DFT results

Within optB88-vdW, AgCl in #186 is found to have an average volume per atom of 27 Å³/atom. Experiment gives AgCl (Fm-3m) a volume of 21.33 Å³/atom (diffraction).

wurtzite TeZn in #186 was studied in r²SCAN, where its average volume per atom equals 28 Å³/atom. In experiments on TeZn (P63mc), the volume is 27.59 Å³/atom (diffraction).

cassiterite (O2Sn) (at 12 GPa) was studied in SevenNet-l3i5+D3(BJ) (machine-learned potential), where its average volume per atom equals 12 Å³/atom. When O2Sn (P42/mnm) at ambient pressure is measured, the volume is 11.91 Å³/atom (diffraction).

HfSeTe in #160 was studied in LDA, where its average volume per atom equals 26 Å³/atom.

BaMg2Sb2 in #164 was studied in LDA, where its average volume per atom equals 31 Å³/atom. In experiments on it, the volume is 31.92 Å³/atom (diffraction).

β-BeO was studied in PET-OMat-S (machine-learned potential), where its average volume per atom equals 7 Å³/atom. Measurements on it find a volume of 6.97 Å³/atom (diffraction).

Within PBEsol, Ca3NSb in Pm-3m (+1.6% uniaxial strain along [001]) is found to have an average volume per atom of 22 Å³/atom. When unstrained Ca3NSb (Pm-3m) is measured, the volume is 22.87 Å³/atom (diffraction).

Within MACE-MPA-0 (machine-learned potential), L12 Al3Sc in #221 is found to have an average volume per atom of 17 Å³/atom.

A15-type GeV3 was studied in PET-OMAD-S (machine-learned potential), where its average volume per atom equals 13 Å³/atom. When it is measured, the volume is 13.48 Å³/atom (diffraction).

Mo2PtTi in #131 was studied in r²SCAN, where its average volume per atom equals 16 Å³/atom.

Ca4O3S in #221 was studied in revPBE+D3(BJ), where its average volume per atom equals 16 Å³/atom.

rock-salt NTi in #225 was studied in GFN1-xTB (tight binding), where its average volume per atom equals 9 Å³/atom. Measurements on NTi (Fm-3m) find a volume of 9.51 Å³/atom (diffraction).

AgO2Sc in #194 was studied in PET-OMAD-S (machine-learned potential), where its average volume per atom equals 14 Å³/atom.

Mo2AsSb in P-6m2 was studied in PET-OMAD-S (machine-learned potential), where its average volume per atom equals 17 Å³/atom.

NbW in Pm-3m was studied in PBEsol, where its average volume per atom equals 16 Å³/atom.

Na in #229 (at 4 GPa) was studied in PBEsol, where its average volume per atom equals 27 Å³/atom. In experiments on Na (Im-3m) at ambient pressure, the volume is 37.71 Å³/atom (5 K, diffraction).

Within PBEsol, Ag2AuGa in #187 is found to have an average volume per atom of 17 Å³/atom.

Within PET-OMat-S (machine-learned potential), NiSiTi in #216 is found to have an average volume per atom of 14 Å³/atom. Measurements on NiSiTi (Pnma) find a volume of 13.19 Å³/atom (diffraction).

Al2InSc in #123 was studied in PBEsol, where its average volume per atom equals 19 Å³/atom.

Within PBEsol, NaS2Sc in #166 is found to have an average volume per atom of 20 Å³/atom.

Within PET-OMAD-S (machine-learned potential), GaAl2Sb2As in I-4m2 is found to have an average volume per atom of 27 Å³/atom.

Within MACE-MPA-0 (machine-learned potential), NbTaW2 in #123 is found to have an average volume per atom of 17 Å³/atom.

Within PBEsol, CdS2Zn in #115 is found to have an average volume per atom of 22 Å³/atom.

Within rSCAN, AsMgNa in #129 is found to have an average volume per atom of 23 Å³/atom. Experimentally, it has a volume of 23.18 Å³/atom (diffraction).

zinc-blende CdS in F-43m (-1.2% biaxial strain in the (001) plane) was studied in PET-MAD-S 1.6 (machine-learned potential), where its average volume per atom equals 25 Å³/atom. As measured, unstrained CdS (F-43m) has a volume of 24.81 Å³/atom (diffraction).

Within GFN1-xTB (tight binding), zinc-blende AlP in #216 ((110)-plane biaxial strain: +0.8%) is found to have an average volume per atom of 22 Å³/atom.

Within PBE, Li2O in #225 is found to have an average volume per atom of 9 Å³/atom. In experiments on Li2O (Fm-3m), the volume is 8.23 Å³/atom (diffraction).

Within PBEsol, ZrWC2 in P-6m2 is found to have an average volume per atom of 11 Å³/atom.

Within PET-OMAD-S (machine-learned potential), AlAs4Ga3 in #115 is found to have an average volume per atom of 23 Å³/atom.

Within PBEsol, Al3Co in #123 is found to have an average volume per atom of 14 Å³/atom.

Within PBEsol, zinc-blende BP in #216 ((001)-plane biaxial strain: +3%) is found to have an average volume per atom of 12 Å³/atom. When unstrained BP (F-43m) is measured, the volume is 11.77 Å³/atom (diffraction).

Within rigid-ion Morse (force field), t-O2Zr (at 2.5 GPa) (remark: doubtful: this method may have relaxed the cell to another structure than the given one) is found to have an average volume per atom of 11 Å³/atom. In experiments on O2Zr (P42/nmc) at ambient pressure, the volume is 11.13 Å³/atom (diffraction).